{"formula": "LiTePSe", "sg": "R3m, No. 160", "xc": "PET-MAD-S 1.6 (machine-learned potential)", "V/N [A^3/atom]": 26.6}
{"formula": "TaPt3", "sg": "Pm-3m, No. 221", "case": "-1% biaxial strain in the (110) plane", "xc": "WC", "V/N [A^3/atom]": 15.4, "expt.": "unstrained TaPt3 (Pmmn): volume 15.39 Å³/atom (diffraction)"}
{"formula": "LaInSe2", "sg": "Pm, No. 6", "xc": "DFT (r2SCAN)", "V/N [A^3/atom]": 26.6}
{"formula": "Pd6AuCu", "sg": "P4/mmm", "case": "-1.2% uniaxial strain along [001]", "xc": "MACE-MPA-0 (machine-learned potential)", "V/N [A^3/atom]": 15.3}